Simulation summary

| formula | space group | case | experimental value | method | remark | VBM depth below vacuum [eV] |
|---|---|---|---|---|---|---|
| Sb2SSeTe | P21/m | 2D sheet, 1L | - | PBE+D3(BJ) | - | 5.09 |
| alpha-elemental tin(110) slab | Fd-3m | slab thickness 7.1 Å, H-passivated | - | r²SCAN | - | 4.77 |
| CuPt-ordered Ga2AsSb(11-20) slab | - | thickness t = 8.3 Å | - | GGA-PBE | - | 4.62 |
| Si2CGe(11-20) slab | P3m1 | thickness t = 3.4 Å | - | r²SCAN | - | 5.07 |
| AlBN2(11-20) slab | P3m1 | thickness t = 8.6 Å | - | GGA-PBE | - | 5.13 |
| HInO2 | Pmn21 | (100) surface, 4.9 Å film | - | GGA-PBE | - | 6.06 |
| W3S4Se2 | Cm | 2D sheet, 1L | - | PBE+D3(BJ) | doubtful | 5.21 |
| Mg2Ti3O8 | C2/m | (100) surface, 14.6 Å film | - | GGA-PBEsol | - | 5.83 |
| SnGeTe2(010) slab | Cm | thickness t = 12.9 Å | - | HSE06@PBE | - | 4.89 |
| bismuth orthoniobate(010) slab | P2/c | thickness t = 5.7 Å | - | GGA-PBE | - | 7.19 |
| chalcopyrite BeSnP2(110) slab | - | thickness t = 3.8 Å | - | r2SCAN+D3(BJ) | - | 5.65 |
| Ge2SSe | P21/m | sheet, 3 layers | Ge2SSe (alloy, Pnma): ionisation energy = 5.6 eV (XPS) | DFT-LDA | - | 4.94 |
| LaSi2TaO8(100) slab | I-4m2 | thickness t = 3.4 Å | - | GGA-PBE | - | 6.69 |
| InGaS3(10-10) slab | R32 | thickness t = 5.5 Å | - | GGA-PBEsol | - | 6.37 |
| fluorite-type SrCl2 | Fm-3m | (111) surface, 12.0 Å film | - | PBE+D4 | - | 7.25 |
| HfWO4(100) slab | Pmn21 | thickness t = 6.1 Å | - | GGA-PBE | - | 3.66 |
| TiCrCl6 | - | sheet | - | DFT-LDA | - | 5.39 |
| rock-salt caesium bromide(001) slab | - | thickness t = 3.6 Å | CsBr (Pm-3m): ionisation energy = 7.29 eV (photoelectric threshold) | HSE | - | 6.25 |
| Sr2TiSnO6(100) slab | I4/m | thickness t = 8.4 Å | - | GGA-PBEsol | - | 6.25 |
| alpha-tin(II) selenide | Pnma | 2D sheet, 3 monolayers | SnSe (orthorhombic (GeS-type, Pnma)): ionisation energy = 4.92 eV ((100) face, XPS secondary cut-off) | DFT-LDA | - | 4.56 |
| LuTaO4 | Pc | (010) surface, 5.1 Å film | - | GGA-PBE | - | 7.47 |
| Tl2ClI | Amm2 | 2D sheet, 1L | - | DFT-LDA | doubtful | 5.18 |
| Sn4Se5S3 | Cm | 2D sheet, 1L | - | rVV10 | doubtful | 6.17 |
| aluminium tantalate(001) slab | P2/c | thickness t = 4.9 Å | - | HSE06@PBE | - | 7.97 |
| BiSbSe2Te | - | 2D sheet | - | GGA-PBE | - | 5.33 |
| AgGaSeTe(11-20) slab | P3m1 | thickness t = 5.8 Å | - | PBE+D3(BJ) | - | 5.30 |
| Ga3PAsSb | Imm2 | (100) surface, 8.1 Å film | - | revPBE | - | 4.56 |
| PbSe | - | (001) film, about 9 Å thick, with Mg for the outermost Pb | - | GGA-PBEsol | - | 5.07 |
| 2H-tin(IV) sulfide | P-3m1 | 2D sheet, 5 monolayers | SnS2 (P-3m1): ionisation energy = 6.54 eV | PBE+D3(BJ) | - | 6.60 |
| Ge2Si3(001) slab | C2/m | slab thickness 5.3 Å, H-passivated | - | r²SCAN | - | 5.42 |
| molybdenum(IV) oxide | - | 2D sheet | - | GGA-PBE | - | 6.65 |
| ZrTiO4 | I-4m2 | (100) surface, 7.7 Å film | - | GGA-PBE | - | 6.71 |